L12 Pt3Fe (space group Pm-3m) / SevenNet-l3i5 (machine-learned potential) (remark: not the ground state) / atomic volume: 14.8 Å³ per atom [experiment: volume 14.42 Å³/atom (diffraction)]
Ga3PAs2 (space group P3m1, No. 156) / revPBE / atomic volume: 23.7 Å³ per atom
AgTiAl2 (space group P-6m2) / r²SCAN / atomic volume: 16.3 Å³ per atom
InCo2Sb (space group P-6m2, No. 187) / PBE / atomic volume: 17.5 Å³ per atom
Cd2AsCl (space group P3m1, No. 156) / LAK / atomic volume: 31.1 Å³ per atom
FeCo3S8 (space group R-3, No. 148), -1% (0001) biaxial strain / PET-OMat-S (machine-learned potential) / atomic volume: 13.5 Å³ per atom
Cu2ZnSnS3Se (space group P1, No. 1) / PET-MAD-S 1.6 (machine-learned potential) / atomic volume: 20.6 Å³ per atom
CsKF2 (space group R-3m) / LDA / atomic volume: 20.7 Å³ per atom